First-principles data

## ThOTe (thorium oxytelluride) [P4/nmm, no. 129]
rev-vdW-DF2 results
calculated least direct gap: 0.26 eV
experiment: optical gap 1.45 eV (at an unstated temperature, by optical absorption, on a single crystal)

## ZnO (zinc oxide) [P3m1, no. 156]
GW (G0W0@r²SCAN) results
calculated least direct gap: 3.03 eV
calculated band gap with spin-orbit coupling: 3.00 eV
calculated least direct gap with spin-orbit coupling: 3.00 eV
experiment: ZnO (P63mc): band gap 3.37 eV (300 K); ZnO (wurtzite, P63mc): band gap 3.44 eV (single crystal, 10 K, photoluminescence)

## Cu2SnSeS2 [Cmc2_1, no. 36]
GW (G0W0@HSE06) results
calculated least direct gap: 0.76 eV

## Ca5TaN4F2 [Amm2, no. 38]
r2SCAN meta-GGA results
calculated least direct gap: 0.86 eV
calculated band gap with spin-orbit coupling: 0.68 eV

## Ruddlesden-Popper Sr2TiO4 [I4/mmm], on the r2SCAN structure
G0W0@r²SCAN, plus r²SCAN's shift by spin-orbit coupling results
calculated least direct gap: 4.07 eV

## wurtz-stannite Cu2CdSiS4, on the r2SCAN structure
G0W0@HSE06 results
calculated least direct gap: 2.71 eV
experiment: band gap 2.45 eV (orthorhombic)

## CuTaS3 [Pnma]
GW (G0W0@r²SCAN) results
calculated least direct gap: 1.19 eV
quasiparticle weight at conduction bottom: 0.73
calculated band gap with spin-orbit coupling: 1.17 eV
calculated least direct gap with spin-orbit coupling: 1.19 eV
experiment: band gap 1.24 eV (photoluminescence)

## AgTeO2(NO3) [Pbcn]
GW (G0W0@r²SCAN) results
calculated least direct gap: 4.47 eV
calculated band gap with spin-orbit coupling: 4.39 eV
calculated least direct gap with spin-orbit coupling: 4.39 eV

## LuTa6Cl18 [R-3, no. 148]
r²SCAN+rVV10 results
calculated least direct gap: 0.30 eV
calculated band gap with spin-orbit coupling: 0.27 eV

## SrBiTeO6 [P-31c, no. 163]
HSE06 hybrid DFT results
calculated least direct gap: 1.16 eV
calculated band gap with spin-orbit coupling: 0.97 eV

## Ba3BiHf2O9 [P-3m1, no. 164]
HSE06 hybrid DFT results
calculated least direct gap: 1.30 eV
calculated band gap with spin-orbit coupling: 1.27 eV

## Cu2InAlSe3S [P1, no. 1]
GW (G0W0@r²SCAN) results
calculated least direct gap: 1.61 eV
calculated band gap with spin-orbit coupling: 1.59 eV
calculated least direct gap with spin-orbit coupling: 1.59 eV

## half-Heusler ScNiSb
GW (G0W0@r²SCAN) results
calculated least direct gap: 1.45 eV
calculated band gap with spin-orbit coupling: 0.43 eV
calculated least direct gap with spin-orbit coupling: 1.42 eV
experiment: band gap 0.38 eV (Arrhenius fit of resistivity)

## crocoite (lead chromate), on the r2SCAN structure
G0W0@PBE results
calculated least direct gap: 3.32 eV
experiment: band gap 2.3 eV (monazite, monoclinic P21/n, optical absorption)

## Ag2CdSnSe4 [I-42m, no. 121]
GW (G0W0@HSE06) results
calculated least direct gap: 1.11 eV
calculated band gap with spin-orbit coupling: 1.05 eV
calculated least direct gap with spin-orbit coupling: 1.05 eV

## Cs3Sr2NpSe6 [C2/m]
HSE06 hybrid DFT results
calculated least direct gap: 1.49 eV

## MnOF2 [P-1, no. 2]
HSE06 hybrid DFT results
calculated least direct gap: 3.72 eV

## PaOBr3 (protactinium oxytribromide) [C2/m, no. 12]
GW (G0W0@r²SCAN) results
calculated least direct gap: 3.78 eV
quasiparticle weight at valence top: 0.76
quasiparticle weight at conduction bottom: 0.68
calculated band gap with spin-orbit coupling: 3.55 eV
calculated least direct gap with spin-orbit coupling: 3.55 eV

## Cu2ZnGeTe2S2 [C2, no. 5]
GW (G0W0@r²SCAN) results
calculated least direct gap: 0.95 eV
calculated band gap with spin-orbit coupling: 0.91 eV
calculated least direct gap with spin-orbit coupling: 0.91 eV

## ZrCl3 [P63/mcm]
MS2 results
calculated least direct gap: 0.34 eV

## Cd2ZnO3 [Imm2, no. 44]
GW (G0W0@HSE06) results
calculated least direct gap: 2.05 eV
calculated band gap with spin-orbit coupling: 2.04 eV
calculated least direct gap with spin-orbit coupling: 2.04 eV

## chalcopyrite silver thiogallate, on the r2SCAN structure
G0W0@HSE06 results
calculated least direct gap: 2.85 eV
experiment: band gap 2.56 eV

## SrPt4As6 [C2/c, no. 15]
GW (G0W0@HSE06) results
calculated least direct gap: 0.52 eV
calculated band gap with spin-orbit coupling: 0.49 eV
calculated least direct gap with spin-orbit coupling: 0.56 eV

## PtSe2 (platinum diselenide) [P-3m1, no. 164], on the r2SCAN structure
evGW0 results
calculated least direct gap: 1.27 eV

## Cu2HgSiSe2S2 [C2, no. 5]
GW (G0W0@r²SCAN) results
calculated least direct gap: 1.13 eV
calculated band gap with spin-orbit coupling: 1.13 eV
calculated least direct gap with spin-orbit coupling: 1.13 eV

## 2-manganese tetraphosphide [P-1, no. 2]
GW (G0W0@r²SCAN) results
calculated least direct gap: 0.89 eV
quasiparticle weight at valence top: 0.70
quasiparticle weight at conduction bottom: 0.72
experiment: MnP4 (monoclinic 8-layer (8L), C2/c): band gap 0.28 eV (single crystal, thermal gap, twice the resistivity activation energy, resistivity vs temperature)

## Cu2In2SeS3 [C2, no. 5]
GW (G0W0@HSE06) results
calculated least direct gap: 1.35 eV
calculated band gap with spin-orbit coupling: 1.35 eV
calculated least direct gap with spin-orbit coupling: 1.35 eV
experiment: CuInS1.5Se0.5 (alloy, I-42d): band gap 1.3 eV (film, spray pyrolysis); CuInSe0.5S1.5 (alloy, I-42d): band gap 1.33 eV (film, 295 K, optical transmission)

## laurite (ruthenium disulfide), on the r2SCAN structure
G0W0@r²SCAN, plus r²SCAN's shift by spin-orbit coupling results
calculated least direct gap: 1.41 eV
experiment: smallest direct gap 1.85 eV

## Cd4ZnO5 [R3m]
GW (G0W0@HSE06) results
calculated least direct gap: 1.77 eV
calculated band gap with spin-orbit coupling: 1.75 eV
calculated least direct gap with spin-orbit coupling: 1.75 eV
experiment: Cd0.8Zn0.2O (alloy, Fm-3m): optical gap 2.52 eV (film, Optical gap)

## Cs2US2Cl2 [I4/mmm, no. 139]
r²SCAN+rVV10 results
calculated least direct gap: 1.01 eV

## SrAg2SnSe2S2 [C2, no. 5]
GW (G0W0@r²SCAN) results
calculated least direct gap: 1.79 eV
calculated band gap with spin-orbit coupling: 1.12 eV
calculated least direct gap with spin-orbit coupling: 1.79 eV

## Ca3Cu2Zn2P4 [P-3m1, no. 164]
GW (G0W0@HSE06) results
calculated least direct gap: 1.40 eV
calculated band gap with spin-orbit coupling: 1.00 eV
calculated least direct gap with spin-orbit coupling: 1.38 eV